Calculated properties

| compound | symmetry | system | theory | remark | result | measured |
|---|---|---|---|---|---|---|
| I1 Pd1 Pt1 Sb1 | P3m1 | - | DFT-r2SCAN | - | electronic DOS in a window of about ±0.2 eV centered on the Fermi energy 0.431 states/eV per atom; average Fermi velocity 4.719 10⁵ m/s | - |
| Li6TeO6 | R-3 | +3.6% biaxial strain in the (0001) plane | DFT-PBE | - | a 6.001 Å; cell length c 13.26 Å; crystallographic density Dx 3.195 g/cm^3; average nearest-neighbor distance 1.975 Å; d_min(Li–first shell) 1.985 Å; longest Li–X distance (X = first-shell neighbor) 2.225 Å | unstrained Li6TeO6 (R-3): a = 7.922, c = 6.956 Å (diffraction) |
| ilmenite-type ZnGeO3 | R-3 | -0.5% biaxial strain in the (10-10) plane | DFT-PBE | - | elastic strain energy 0.538 meV/atom; ⟨σ∥⟩ (tension positive) -1.437 GPa | - |
| Si1 Ti1 V1 | F-43m | - | DFT-r2SCAN | - | net spin moment 1.42 Bohr magnetons per atom | - |
| lanthanum niobate (LaNbO4) | Pmc21 | - | MACE-MPA-0 (machine-learned potential) | - | cell volume per atom 14.0 Å³ per atom | LaNbO4 (C2/c): volume = 13.95 Å³/atom (diffraction) |
| Ga4 La1 Pt4 Y1 | P4mm | +1% biaxial strain in the (001) plane | DFT-PBE | doubtful: it includes the strain energy of another functional's geometry | elastic strain energy -3.186 meV/atom | - |
| Co1 Ni1 Si4 | P4/mmm | -3.6% biaxial strain in the (001) plane | MACE-MPA-0 (machine-learned potential) | - | elastic strain energy 21.29 meV/atom; ⟨σ∥⟩ (tension positive) -7.293 GPa | - |
| WMoRu2Co4 | Amm2 | +3% biaxial strain in the (001) plane | DFT-PBEsol | - | electronic DOS in a window of about ±0.2 eV centered on the Fermi energy 0.906 states/eV per atom; elastic strain energy 38.66 meV/atom; ⟨σ∥⟩ (tension positive) 16.32 GPa | - |
| 2H-SiC | P63mc | - | DFT-PBE | doubtful: it includes the strain energy of another functional's geometry | total energy with respect to the P3m1 structure 2.45 meV/atom | - |
| Sn3 Te8 W1 | P-6m2 | - | rVV10 | - | ΔEf 0.08 eV atom⁻¹ | - |
| In2 Na1 Zn2 | I4/mmm | on the lattice of NaZn2Al2 | DFT (LDA) | - | electronic DOS in a window of about ±0.2 eV centered on the Fermi energy 0.342 states/eV per atom | - |
| Al2 Ca1 Si2 | P-3m1 | +2% biaxial strain in the (0001) plane | SevenNet-0 (machine-learned potential) | - | elastic strain energy 3.691 meV/atom; ⟨σ∥⟩ (tension positive) 1.377 GPa | - |
| KLaHfTiO6 | F-43m | - | DFT-PBEsol | - | computed energy gap 2.36 eV | - |
| Nb1 S1 Se1 | - | two-dimensional (2D) nanosheet | DFT-PBEsol | doubtful | work function φ 5.69 eV | - |
| rock-salt strontium telluride | Fm-3m | - | DFT-PBEsol | - | K0 36 GPa | bulk modulus = 40 GPa (powder, high-pressure X-ray diffraction) |
| Pb3 S2 Se1 | P-3m1 | - | DFT-PBEsol | - | Voigt–Reuss–Hill shear modulus 32.02 GPa; VRH-averaged elastic modulus E 81.12 GPa; c11 98.81 GPa; c12 30.04 GPa; c13 45.20 GPa | - |
| bismuth selenide (Bi2Se3) | - | two-dimensional (2D) nanosheet | DFT-PBEsol | - | VBM depth below vacuum 5.62 eV | - |
| I4 Li1 Na3 | P-43m | - | MACE-MPA-0 (machine-learned potential) | - | Voigt–Reuss–Hill shear modulus 2.56 GPa; VRH-averaged elastic modulus E 7.21 GPa; c11 15.35 GPa; c12 11.75 GPa; c44 3.25 GPa; Poisson's ratio from the Hill-averaged bulk and shear moduli 0.407 | - |
| aluminum tantalate (AlTaO4) | Cmc21 | - | HSE06@PBE | - | computed Eg^dir 5.103 eV | - |
| B2 Ga1 N2 P1 | Cm | - | rev-vdW-DF2 | doubtful | conduction-band effective mass 0.78 m_0 | - |
| zinc-blende CuCl | F-43m | - | B3LYP | - | computed Eg^dir 2.833 eV | band gap = 3.39 eV (low temperature, exciton energy plus binding energy, exciton spectroscopy) |
| spinel LiV2O4 | - | +0.75% biaxial strain in the (001) plane | DFT-r2SCAN | - | cell volume per atom 10.0 Å³ per atom | unstrained LiV2O4 (Fd-3m): volume = 10.00 Å³/atom (295 K, diffraction) |
| Sb4PO4I | C2/m | - | DFT-PBEsol | - | ΔEf -0.84 eV atom⁻¹ | - |
| Al7 As1 P6 | R3m | - | DFT (LDA) | - | c13 44.60 GPa; c33 170.3 GPa; c44 42.63 GPa; Poisson's ratio from the Hill-averaged bulk and shear moduli 0.264; empirically predicted hardness HV 7.306 GPa; speed of sound (longitudinal, polycrystalline) 7.587 km s⁻¹ | - |